ordered Cu$_{2}$Sb$_{0.5}$As$_{0.5}$ in P4mm, #99, $\mathrm{V_{Cu}}$[0] defect (next to 1 As, 4 Cu and 4 Sb), supercell size: 24 atoms, reference: pure elements
functional: GGA-PBE
formation energy: -0.04 eV

In$_{5}$AlN$_{6}$ in Cm, #8, $\mathrm{Sn_{In}}$ defect (site 4 of 5), 1 in every 15 substituted
functional: SevenNet-0 (machine-learned potential)
substitution energy: 0.03 eV

In$_{3}$GaAl$_{2}$N$_{6}$ in Cm, #8
functional: AM05
formation energy: -0.53 eV/atom

NiAl5 in Cmmm, neutral Al vacancy (site 1 of 3), 36-atom cell
functional: optB88-vdW
density of states within about 0.4 eV of the Fermi level: 0.424 states/eV per atom

ordered Ta$_{0.5}$Nb$_{0.5}$N in P$\bar{3}$m1, #164, (10$\bar{1}$0) facet, t$_{film}$ = 7.5 Å
functional: WC
work function: 4.03 eV

CdZnPF in P-6m2, (11-20) surface, 4.0 Å film
functional: GGA-PBEsol
calculated band gap: 1.62 eV

Cs$_{2}$MnTe$_{2}$ in C2/c, #15, $\mathrm{Cu_{Mn}}$ defect, 1 in every 6 substituted
functional: GGA-PBE
net spin moment of the cell: 4 μB
largest spin moment on one atom: 4.103 μB

WCu$_{5}$ in P6$_{3}$22, #182, (10$\bar{1}$0) facet, t$_{film}$ = 11.7 Å
functional: GGA-PBE
mean distance to the nearest neighbour: 2.533 Å
distance between the film's outermost nuclei: 10.42 Å
shortest distance between two atoms: 2.481 Å

Fe (iron), slab model of the (110) surface, approximately 10 Å thick, with Ru on the outermost Fe sites
functional: GGA-PBE
work function: 5.14 eV

ordered PbS$_{0.5}$Se$_{0.5}$ in P4/mmm, #123, (110) facet, t$_{film}$ = 9.0 Å
functional: GGA-PBEsol
mean distance to the nearest neighbour: 2.899 Å
distance between the film's outermost nuclei: 5.963 Å
shortest distance between two atoms: 2.816 Å

GeSi2N4 in Cc, Ga substituting for Ge, 1 in 4
functional: GGA-PBE
lattice constant a: 6.582 Å
lattice constant b: 9.425 Å
lattice constant c: 5.729 Å
mean distance from the doped site to its 4 nearest neighbours: 1.907 Å
change in volume per atom: 0.813 %

ordered In$_{0.25}$Ga$_{0.75}$N in Pc, #7, $\mathrm{C_{N}}$ defect (site 4 of 4), C doping level: 6.25%
functional: GGA-PBE
calculated widest gap near the Fermi level: 0.881 eV
calculated gap between filled and empty levels: 0.000 eV
expt.: In0.25Ga0.75N (alloy, wurtzite, P63mc): band gap 2.71 eV (film, spectroscopic ellipsometry)

TiNb$_{2}$MoN$_{4}$ in P$\bar{6}$m2, #187
functional: r2SCAN meta-GGA
density of states within about 0.4 eV of the Fermi level: 0.445 states/eV per atom

Sn3GeO8 in I-42m
functional: HSE06@PBE
calculated band gap: 2.63 eV

NaLi$_{3}$Ta$_{4}$O$_{12}$ in R32, #155
functional: GGA-PBEsol
remark: doubtful
hole mass (harmonic mean over directions): 3.988 m_e

Mn$_{3}$Sn in P6$_{3}$/mmc, #194, (0001) facet, t$_{film}$ = 6.5 Å
functional: GGA-PBE
spin polarisation near the Fermi level: -41.86 %
largest spin moment on one atom: 3.361 μB

LiI (lithium iodide) in Fm$\bar{3}$m, #225, (110) facet, t$_{film}$ = 6.4 Å
functional: PBEsol+D3(BJ)
ionization potential: 5.40 eV
expt.: LiI (Fm-3m): ionisation energy 7.3 eV (photoemission threshold)

CaF$_{2}$ (calcium fluoride) in Fm$\bar{3}$m, #225, (111) facet, t$_{film}$ = 15.7 Å
functional: r2SCAN meta-GGA
ionization potential: 8.50 eV
expt.: CaF2 (Fm-3m): ionisation energy 11.96 eV (printed as work function, Fermi energy plus half the gap)

InS in P63/mmc, sheet, 3 layers
functional: HSE06@PBE
ionization potential: 6.43 eV

YCl (yttrium monochloride), $\mathrm{S_{Cl}}$ defect in a sheet, S doping level: 12.5%
functional: GGA-PBE
remark: doubtful
work function: 4.32 eV

TaPO$_{5}$ in C2/c, #15
functional: TPSS
remark: doubtful: it includes the strain energy of another functional's geometry
formation energy: -2.56 eV/atom

NiSi in Pmmn
functional: DFT-LDA
density of states within about 0.2 eV of the Fermi level: 0.288 states/eV per atom
mean Fermi velocity: 5.863 10⁵ m/s

ScCu$_{2}$AlO$_{4}$ in C2/m, #12
functional: GGA-PBEsol
remark: without LO-TO splitting
highest zone-center phonon: 721 cm-1

β-TaNO, (001) facet, t$_{film}$ = 7.6 Å
functional: SCAN
ionization potential: 7.16 eV